Calculated properties

Crystal, Symmetry, Case, experiment, Theory, Computed minimum vertical band gap [eV]
pyrite-type platinum pernitride, -, +0.8% isotropic strain within the (001) plane, -, HSE06, 2.450
CsRbPdH4, Pmmm, -, -, r²SCAN+SOC, 2.111
Li2Cd2PAs, R3m, -, -, PBEsol0, 1.511
AuAlSe2, I-42d, -, -, HSE06, 1.154
CaGeP2, I-42d, -, -, HSE06, 2.346
scandium(III) telluride, P21/m, -, -, B3PW91, 1.466
AuGaSe2, P42/m, -, -, DD-PBE0, 3.898
stannite Cu2HgSnS4, -, -, "band gap 0.9 eV (powder, diffuse reflectance)", r²SCANh+SOC, 0.534